Simulation summary

compound  space group  system  functional  theoretical energy gap [eV]  experiment
sulvanite-type copper niobium sulfide  -  -  LDA  1.67  -
monoclinic Si$_2$GeO$_6$  C2  (010) biaxial strain, ε = +1.6%  HSE06@PBE  6.39  -
tetragonal SrIBr (strontium bromoiodide)  P4/nmm  1.5 GPa  PBE+D3(BJ)  3.02  SrIBr (Pnma) at ambient pressure: optical gap 5.7 eV (78 K)
2H-tungsten disulphide  -  -  LDA  0.79  band gap 1.49 eV (scanning tunnelling spectroscopy)